Computed values

* BaNiO3 (barium nickel trioxide) in P63mc, no. 186, +2% biaxial strain in the (0001) plane: HSE06 calculated VBM–CBM gap 3.17 eV
* RuSrGe$_3$ in I4mm: LAK calculated VBM–CBM gap 0.00 eV
* ZnCd$_2$Te$_3$ in P3m1, (0001)-plane biaxial strain: +0.5%: B3LYP calculated VBM–CBM gap 1.72 eV
* CaWO3 in R-3c: HSE12 calculated VBM–CBM gap 0.00 eV
* rock-salt ScN in Fm-3m: HSE06 calculated VBM–CBM gap 0.91 eV [measured: band gap = 0.9 eV]
* WPtNi in I4mm: r²SCAN+rVV10 calculated VBM–CBM gap 0.00 eV
* ordered CdI$_{0.5}$Cl$_{1.5}$ in Cm: GW (G0W0@PBEsol) calculated VBM–CBM gap 3.78 eV
* Bi$_2$SnCdK$_2$ in P3m1: HISS calculated VBM–CBM gap 0.00 eV
* Al$_2$Ga$_3$In$_2$As$_7$ in R3m: r²SCAN calculated VBM–CBM gap 0.47 eV
* AuNi$_2$Pt$_3$ in P4/mmm, P = 5 GPa: HISS calculated VBM–CBM gap 0.00 eV
* GeSi$_5$C$_6$ in P-4m2: M11 calculated VBM–CBM gap 6.89 eV
* beta-MoGe$_2$ in I4/mmm, +1.6% [001] uniaxial strain, lateral dimensions fixed: HSE06 calculated VBM–CBM gap 0.00 eV [measured: unstrained MoGe2 (phase not stated): band gap = 0 eV (metallic, no gap)]
* Zn$_4$RhSc in F-43m, -1.2% strain applied along the [001] axis: TASK calculated VBM–CBM gap 0.47 eV
* Ca3SiO in Imma: r²SCAN calculated VBM–CBM gap 0.32 eV [measured: band gap = 0.87 eV (powder, diffuse reflectance)]
* ReMo$_2$S$_4$SeTe in Cm, No. 8: HSE06+D3(BJ) calculated VBM–CBM gap 0.00 eV
* MgGeN$_2$ in Cm: HSE06 calculated VBM–CBM gap 2.77 eV [measured: MgGeN2 (Pna21): band gap = 4.28 eV (film, optical transmittance)]
* GaInTe$_2$S in Cm: HSE06+D3(BJ) calculated VBM–CBM gap 0.92 eV
* Al$_2$CuMo$_3$ in Amm2: optB88-vdW calculated VBM–CBM gap 0.00 eV
* SnGeTe3 in R-3: HSE06 calculated VBM–CBM gap 0.00 eV
* CaC2 in P42/mnm: r²SCAN+rVV10 calculated VBM–CBM gap 2.17 eV
* MgCd3Se2Te2 in P3m1, at 8 GPa: LDA calculated VBM–CBM gap 0.62 eV
* CaLa$_2$CSn in P4/mmm: r²SCAN calculated VBM–CBM gap 0.00 eV
* BaCO$_3$ in R3m: rev-vdW-DF2 calculated VBM–CBM gap 4.59 eV
* SnPb$_2$GeAs$_4$ in I-4: HSE06 calculated VBM–CBM gap 0.28 eV
* ZnHg$_3$CdS$_5$ in R3m, P = 2 GPa: r²SCAN50 calculated VBM–CBM gap 3.40 eV
* WV$_4$ in I4/m: vdW-DF3-opt1 calculated VBM–CBM gap 0.00 eV
* C$_2$H$_3$AgClN in P2$_1$/m, P = 3 GPa: evGW0@PBEsol calculated VBM–CBM gap 5.34 eV
* SnCu$_2$Ti in P4/mmm: HSEsol calculated VBM–CBM gap 0.00 eV
* Bi$_2$SiO$_5$ in Cmc2$_1$: HSE06 calculated VBM–CBM gap 4.00 eV
* NbNiGe in I4/mmm: LDA (VWN) calculated VBM–CBM gap 0.00 eV
* Cu$_8$PtNi in P4/m, (001)-plane biaxial strain: -0.8%: HSE06 calculated VBM–CBM gap 0.00 eV
* MgPdF$_6$ in R-3: r²SCAN calculated VBM–CBM gap 2.45 eV